Simulation summary

Crystal; Space group; System; Functional; Mean atomic volume [A^3/atom]; experimental value
ZnAl2ZrN4; Pm, no. 6; -; GGA-PBEsol; 11.9; -
CaZn2As2; P4/nmm, no. 129; -; GGA-PBEsol; 20.0; CaZn2As2 (P-3m1): volume = 21.03 Å³/atom (diffraction)
LiO2Br; P4_2/ncm, no. 138; -1.2% biaxial strain in the (001) plane; rev-vdW-DF2; 14.0; -
Sr2HfPbSe6; P4mm, no. 99; -; r²SCAN; 30.8; -
Ag2FeCuAs2O8; P-4, no. 81; -; r²SCAN; 14.0; -
carbon dioxide; Pbcn, no. 60; at 6 GPa; r²SCAN+D4; 10.8; CO2 (Pa-3) at ambient pressure: volume = 14.82 Å³/atom (150 K, diffraction)
Ag4Ge2S4TeSe; Cm, no. 8; -1% biaxial strain in the (001) plane; r²SCAN; 24.1; -
Fe2Pd2Ni3; C2/m, no. 12; +1.6% biaxial strain in the (001) plane; EAM (force field); 12.5; -
Sc2LiAgS4; Ima2; -; MACE-MPA-0+D3(BJ) (machine-learned potential); 18.1; -
zirconium disulfide; R-3m, no. 166; -; rev-vdW-DF2; 23.0; -
Sb4Te4Se3S; P1, no. 1; -1% uniaxial strain along [010]; GGA-PBEsol; 28.7; -
Ru3Ni2GeSi4; Amm2; -; GGA-PBEsol; 12.1; -